Ti3PtSi4 (space group Pm), -2% uniaxial strain along [001] by PBEsol => cell parameter a 4.953 Å, unit-cell edge length b 3.747 Å, c-axis length 6.203 Å, calculated density 6.510 g/cm^3, average nearest-neighbor distance 2.471 Å, d_min(Ti–first shell) 2.497 Å
MnZn₃ (space group P4/mmm, No. 123), under biaxial strain of +0.75% in the (100) plane by PET-OMat-S (machine-learned potential) (remark: doubtful) => ΔE vs. the undeformed cell 0.726 meV/atom, mean in-plane normal stress in the tension-positive convention 1.210 GPa
cinnabar mercury telluride by SevenNet-0 (machine-learned potential) => mean atomic volume 33.2 Å3/atom [expt.: HgTe (F-43m): volume 34.01 Å³/atom (diffraction)]
bismuth telluride (Bi₂Te₃), two-dimensional structure by HSE06 => calculated band gap 1.45 eV
Ag₃Cu₃GaSb (space group R3m, No. 160) by PBE => mean density of states in a window of roughly ±0.2 eV centred on EF 0.261 states/eV per atom
beta-indium monoselenide by HSEsol => calculated direct band gap 1.009 eV [expt.: band gap 1.34 eV (as the energy of the lowest free exciton, at 17 K, by optical absorption, on a single crystal)]
CaF2 (space group Pmc21), +3.38% shear strain between [100] and [010] by GW (G₀W₀@PBE) => calculated band gap 10.00 eV [expt.: unstrained CaF2 (Fm-3m): band gap 12.0 eV]
YAlN2 (space group C2/m) by PBE => calculated density 4.214 g/cm^3, average nearest-neighbor distance 1.958 Å, cell parameter a 11.62 Å, unit-cell edge length b 3.481 Å, c-axis length 6.506 Å, β (conventional cell) 120.4 degrees
InGaAlAs₃ (space group Cm, No. 8) by PBE => mh* (harmonic average over directions) 0.067 mₑ
GeSi5N8 (space group I-4), +2% biaxial strain in the (110) plane by GFN1-xTB (tight binding) => mean atomic volume 10.9 Å3/atom
Li₂MnNbO₄ (space group Imma, No. 74), under biaxial strain of +1.5% in the (010) plane by PBE => mean density of states in a window of roughly ±0.4 eV centred on EF 0.199 states/eV per atom, near-EF spin polarization -40.02 %, maximum local spin moment 3.968 Bohr magnetons, ΔE vs. the undeformed cell 2.604 meV/atom, mean in-plane normal stress in the tension-positive convention 2.756 GPa
InSbTe₃ (space group R3m, No. 160) by rev-vdW-DF2 (remark: doubtful) => mean density of states in a window of roughly ±0.2 eV centred on EF 0.187 states/eV per atom
AlB₃N₄ (space group Amm2, No. 38) by rVV10 => formation energy -0.94 eV atom⁻¹
GeSb2SeTe3, sheet, +2.4% uniaxial strain in its plane, at right angles to a shortest lattice vector by PBEsol (remark: doubtful) => ionisation energy 5.71 eV
NaZn₂ (space group P6/mmm, No. 191), under 16 GPa by PW91 => mean density of states in a window of roughly ±0.2 eV centred on EF 0.253 states/eV per atom
CdSnGe₂O₇ (space group C2, No. 5), ε_[100] = -2%, uniaxial by MACE-MPA-0 (machine-learned potential) => mean atomic volume 13.3 Å3/atom
antiperovskite CdCNi₃ by PBE => formation energy -0.01 eV atom⁻¹
cubic perovskite barium zirconate by LAK => electron effective mass m* 0.54 mₑ
Sc₂Ge₂Te₅ (space group P3̄m1, No. 164), ordering with P3̄m1 symmetry, 43% of pairs unlike by rev-vdW-DF2 => calculated density 5.612 g/cm^3, average nearest-neighbor distance 2.876 Å, cell parameter a 4.119 Å, c-axis length 35.17 Å
GaAl₆As₇ (space group R3m, No. 160) by PBE => formation energy -0.47 eV atom⁻¹
CaV₂As₂ (space group P3̄m1, No. 164) by PBEsol+SOC => mean density of states in a window of roughly ±0.2 eV centred on EF 0.486 states/eV per atom
V₂CSi (space group Pmmn, No. 59), under 3 GPa by LDA => mean density of states in a window of roughly ±0.2 eV centred on EF 0.742 states/eV per atom
lutetium disilicide (LuSi₂) (space group P6/mmm, No. 191), (0001) plane strained biaxially by +1.5%, remaining dimensions unchanged by MACE-MPA-0 (machine-learned potential) => lowest optical phonon frequency at Γ (imaginary shown as negative) 138.9 1/cm
niobium phosphide (NbP) (space group I4₁md, No. 109) by r²SCAN => arithmetic mean of the Voigt and Reuss shear moduli 112.7 GPa, Young's modulus E in the Hill approximation 283.5 GPa, elastic tensor component C11 342.1 GPa, elastic tensor component C12 153.5 GPa, elastic tensor component C13 126.7 GPa, elastic tensor component C33 275.0 GPa [expt.: C11 350 GPa (tetragonal non-centrosymmetric, single crystal, 77 K, ultrasound pulse-echo), C33 270 GPa (tetragonal non-centrosymmetric, single crystal, 77 K, ultrasound pulse-echo)]
KCrAs (space group P4/nmm, No. 129) by LDA (remark: doubtful: it includes the strain energy of another functional's geometry) => formation energy -0.20 eV atom⁻¹
CuAlTi₂O₆ (space group R3, No. 146), (0001) plane strained biaxially by -2.25%, remaining dimensions unchanged by PBEsol (remark: without LO-TO splitting) => highest phonon wavenumber at q = 0 (without LO–TO splitting) 752 1/cm
Pb2ZrTiO6 (space group I4mm) by SevenNet-l3i5 (machine-learned potential) => formation energy -2.36 eV atom⁻¹
tetragonal barium titanate, ε_[100] = -1%, uniaxial by GW (G₀W₀@PBE) => calculated direct band gap 3.883 eV [expt.: unstrained BaTiO3 (P4mm): smallest direct gap 3.05 eV (298 K, optical absorption)]
ordered Si₂.₅Ge₀.₅P₄ (space group Pm, No. 6), under biaxial strain of +1.5% in the (010) plane by PBE => mean atomic volume 21.2 Å3/atom
Sb2S3 (space group R-3m) by vdW-DF-cx => elastic tensor component C44 29.95 GPa, Hill-averaged Poisson ratio 0.223
anatase titanium dioxide (space group I4₁/amd, No. 141) by PBE (remark: doubtful: it includes the strain energy of another functional's geometry) => energy difference ΔE with respect to the C2/m phase 4.54 meV/atom
Sr2Fe2O5 (space group P4/mmm) by PBE => mean atomic volume 12.8 Å3/atom [expt.: Sr2Fe2O5 (Ima2): volume 13.57 Å³/atom (diffraction)]